Computed values

When Na2Gd2MgSi4O12F2 in P21/c is calculated with r²SCAN, the frequency of the highest phonon mode is 1092 1/cm, the frequency of the uppermost LO branch as q → 0 is 1092 1/cm, the mean vibrational frequency is 432 1/cm, the first-moment Debye temperature is 828 K, the largest frequency gap in the phonon band structure is 129 1/cm and the ZPE is 80.3 meV/atom.
When Tl$_2$WCl$_6$ in I4/mmm, tetragonal is calculated with r²SCAN+U+rVV10, the E_above_hull is 0.0 meV/atom and the ρ$_{calc}$ is 5.69 g cm⁻³.
When Ba2NdNbO6 (C2/m) is measured, the static permittivity is 44 (Hakki-Coleman resonator). We ran r²SCAN on monoclinic double perovskite barium neodymium niobate in C2/m, monoclinic and found that its static dielectric constant κ is 46.6.
When PbB$_4$O$_7$ (lead tetraborate) in Pmn2$_1$, orthorhombic is calculated with r²SCAN (remark: signs depend on the cell's orientation), the second-order nonlinear coefficient d$_{33}$ is 2.14 pm/V, the second-order nonlinear coefficient d$_{32}$ is -1.54 pm/V and the second-order nonlinear coefficient d$_{31}$ is -1.51 pm/V.
We ran r²SCAN on T′-La$_2$PdO$_4$ (remark: has imaginary modes; may be too low, without LO-TO splitting) and found that its frequency of the highest phonon mode is 643 1/cm.
We ran HSE06 + spin-orbit coupling on holes in the valence band of Li$_5$AlS$_4$ in P2$_1$/m, monoclinic and found that its thermopower at 900 K for a doping level of 1e+18 cm⁻³ is 712 uV/K, its thermopower at 900 K for a doping level of 1e+19 cm⁻³ is 514 uV/K, its thermopower at 900 K for a doping level of 1e+20 cm⁻³ is 320 uV/K and its thermopower at 900 K for a doping level of 1e+21 cm⁻³ is 154 uV/K.
When Ag$_2$GeF$_6$ (silver hexafluorogermanate) in P2$_1$/c, monoclinic is calculated with r²SCAN, the one-dimensional rms displacement of Ag atoms at 0 K is 0.054 Å, the one-dimensional rms displacement of Ge atoms at 0 K is 0.046 Å and the one-dimensional rms displacement of F atoms at 0 K is 0.074 Å.
When Cs$_2$HgSe$_2$ in Pbam, orthorhombic is calculated with r²SCAN+rVV10, the avg. on-site spring constant k of Cs is 27 N/m, the avg. on-site spring constant k of Hg is 133 N/m and the avg. on-site spring constant k of Se is 84 N/m.